Calculated properties

Task: estimate the PET-OMat-S+D3(BJ) (machine-learned potential) result for cuprous cyanide [P6mm, hexagonal] (biaxially strained by +2.4% in the (11-20) plane).
Answer: mean atomic volume 14.8 Å^3/atom

Task: estimate the DFT (PBEsol) result for Al2Ba2O5 [Immm, orthorhombic].
Answer: mean atomic volume 22.1 Å^3/atom

Task: estimate the DFT (PBEsol) result for Ti2Te [Cmcm, orthorhombic].
Answer: mean atomic volume 17.7 Å^3/atom

Q: What does rVV10 give for SrPbGe2O6 [Fm-3m] (-1.5% uniaxial strain along [111])?
A: The mean atomic volume is 11.8 Å^3/atom.

Task: estimate the rVV10 result for W3NbS4Se4 [Imm2, orthorhombic] (+1% [001] uniaxial strain).
Answer: mean atomic volume 20.5 Å^3/atom

Q: What does PET-MAD-S 1.6 (machine-learned potential) give for cubic hafnium(IV) nitride (biaxially strained by +1.5% in the (110) plane)?
A: The mean atomic volume is 11.0 Å^3/atom.
In the lab, unstrained Hf3N4 (I-43d) shows a volume of 10.75 Å³/atom (diffraction).

Q: What does r2SCAN+rVV10 give for CoOBr [Pmmn]?
A: The mean atomic volume is 15.4 Å^3/atom.

Q: What does DFT (PBEsol) give for CSi4 [I41/amd, tetragonal]?
A: The mean atomic volume is 15.6 Å^3/atom.